Simulation summary

SnZnCuAgTe₄ (I4̄), indium dopant on a tin site (InSn), 1/4 substitution by r²SCAN => lattice parameter a 6.260 angstrom, lattice parameter c 12.37 angstrom, average distance from the dopant site to its 4 nearest neighbors 2.810 angstrom, relative change in volume per atom -0.637 %
MoReS2Te2 (Imm2), (110) surface, 15.0 Å film by r²SCAN => DOS near EF (about ±0.2 eV) 0.310 states/eV per atom
CoAgAl (I4mm) by r²SCAN => DOS near EF (about ±0.2 eV) 0.447 states/eV per atom, avg. Fermi velocity vF 4.683 10⁵ m/s
MnCo2Ge (Fm-3m), As substituting for Mn, 25% As by r²SCAN => lattice parameter a 5.727 angstrom, average distance from the dopant site to its 8 nearest neighbors 2.435 angstrom, relative change in volume per atom 2.201 %
Hf₄CN₃ (P4/mmm), neutral nitrogen-on-carbon antisite (NC), 32-atom host supercell, chemical potentials taken from the elemental phases by HSE06 (remark: doubtful: it includes the strain energy of another functional's geometry) => formation enthalpy -1.2 eV
In4Ga2N5As (P1), Si substituting for Ga (4-fold site), 1 in 4 by PET-OMAD-S (machine-learned potential) => substitution energy E_sub -0.4 eV
WInO4 (P21/c) by PBEsol => atomic volume 12 A^3/atom
In₈Pt₆Si (R3̄) by WC => DOS near EF (about ±0.4 eV) 0.265 states/eV per atom
(112̄0)-oriented Cu₃NiCo₂ surface (P3m1), 4.9-Å-thick slab by PBEsol => total magnetic moment per atom 0.7 Bohr magnetons per atom
ZrVRh6 (P4/mmm), neutral Zr vacancy, 32-atom cell by r²SCAN+D3(BJ) => DOS near EF (about ±0.4 eV) 0.852 states/eV per atom
AlB2-type YB2 (P6/mmm), (10-11) surface, 6.8 Å film by HSE06 => workfunction 3.4 eV
BiCu₆O₈ (Fm3̄m), neutral vacant oxygen site (VO), 30-atom host supercell, chemical potentials taken from the elemental phases by PBEsol => formation enthalpy 2.2 eV
IrMg₆ (Cmcm), neutral vacant iridium site (VIr), 42 atoms/cell by LDA => DOS near EF (about ±0.4 eV) 0.427 states/eV per atom
NiPtPdTe₆ (P312) by r²SCAN (remark: doubtful: two programs disagree under PBEsol) => E_form -0.3 eV/atom
Pu₂LaB₆C₃ (R3̄m) by SOGGA (remark: not the ground state) => total magnetic moment per atom 0.8 Bohr magnetons per atom
(100)-oriented Al₂CuAu₇ surface (I4/mmm), 6.2-Å-thick slab by r²SCAN => workfunction 4.7 eV
CaRuO4 (I41), neutral Ca vacancy, 24-atom cell by HISS => calculated energy gap between occupied and unoccupied states 0.139 eV, total magnetization of the cell 0.000 μB, largest single-site spin moment (m_max) 0.980 μB
Cu₈Si (I4/mmm) by LDA (remark: doubtful: it includes the strain energy of another functional's geometry) => E_form 0.0 eV/atom
(100)-oriented Ga₂HfY₂ surface (P4/mbm), 18.2-Å-thick slab by PBEsol => DOS near EF (about ±0.2 eV) 1.060 states/eV per atom
HfO2 (P42/nmc) by DSH => calculated largest energy gap near the Fermi level 7.190 eV, calculated energy gap between occupied and unoccupied states 7.190 eV; vs lab value: HfO2 (phase not stated): band gap 5.78 eV
rhombohedral TiBaO₃ (R3m) by r²SCAN => lattice parameter a 5.680 angstrom, lattice parameter c 6.994 angstrom; vs lab value: a = 5.657, c = 6.957 Å (diffraction)
NaAgCdSe2 (P3m1), (11-20) surface, 8.7 Å film by vdW-DF-cx => CBM depth below vacuum 3.7 eV
Ir₃Ca₂Si (R3̄m), neutral iridium-on-silicon antisite (IrSi), 24 atoms/cell by PBEsol => DOS near EF (about ±0.4 eV) 0.664 states/eV per atom
Ag₃Mg₄Ge (R3̄m), neutral vacant silver site (VAg) (14-fold site), 32 atoms/cell by r²SCAN => mean radial shift ⟨Δr⟩ of the defect's first neighbours (negative if inward) -0.027 angstrom, largest host-atom relaxation distance 0.162 angstrom